{"formula": "BeCH4Cl2", "sg": "Ama2, orthorhombic", "xc": "r2SCAN+D3", "calculated electronic band gap [eV]": 7.28}
{"formula": "MgO", "sg": "Fm-3m", "experimental value": "band gap = 7.8 eV, density = 3.584 g/cm³ (rock salt, 298 K, X-ray density)", "xc": "HSE06", "calculated minimum vertical gap between the valence and conduction bands [eV]": 6.56, "calculated density [g/cm³]": 3.61, "formation energy with respect to competing phases [meV atom⁻¹]": -1505}
{"formula": "FrRbO", "sg": "F-43m", "xc": "r2SCANh", "total magnetic moment per atom [μB per atom]": 0.00}
{"formula": "Sn4CaLi4Te7", "sg": "P-3m1, trigonal", "xc": "r2SCAN+rVV10", "total magnetic moment per atom [μB per atom]": 0.00}